Calculated properties

1. Pb4Mg3S3Se4 (R3m, no. 160): AM05 effective mass of electrons 0.30 m_e
2. Co2NiCu3 (P3m1): PBEsol+DMFT maximum PM-phase persistent d-shell moment 0.961 Bohr magnetons, maximum instantaneous local moment of a d shell 1.645 Bohr magnetons, quasiparticle mass renormalization 2.465
3. Ca2SiSe4 (Cmmm, no. 65): r2SCAN formation enthalpy -1.34 eV atom⁻¹
4. HgCu2GeS2Se2 (Fmm2, no. 42): PBEsol+D3(BJ) (remark: doubtful: it includes the strain energy of another functional's geometry) formation enthalpy -0.27 eV atom⁻¹
5. RhRbSe2 (R-3m, no. 166): PBEsol B0 59 GPa
6. SnAg2ZnS4 (I222, no. 23): PBEsol theoretical band-gap energy 0.73 eV
7. C8H7NO2 (P2_1, no. 4): HSE06+D3 cell volume per atom 9.7 Å³/atom; vs experiment: volume 9.86 Å³/atom (110 K, diffraction)
8. AlGa3Pt4Sr2 (P-4m2, no. 115), +2% [001] uniaxial strain: r2SCAN a-axis length 4.205 Å, length of lattice vector c 11.09 Å, density 10.09 g/cm3, ⟨dNN⟩ 2.692 Å, shortest Al–X distance (X in the first shell) 2.555 Å, distance from aluminum to the furthest atom in its first coordination sphere 2.555 Å
9. Fe2La3Ge2 (Immm, no. 71): r2SCAN+rVV10 formation enthalpy -0.31 eV atom⁻¹
10. Al5InAsSb5 (P3m1, no. 156): HSE06 theoretical minimum vertical band gap 0.541 eV
11. Al3GaP2As2 (Amm2, no. 38), under biaxial strain of -2.4% in the (010) plane: GFN1-xTB (tight binding) cell volume per atom 21.2 Å³/atom
12. CaMg2AsSb (P3m1): PBEsol GH 31.37 GPa, polycrystalline Young's modulus (Hill) 77.05 GPa, c11 90.79 GPa, c12 33.15 GPa, c13 25.54 GPa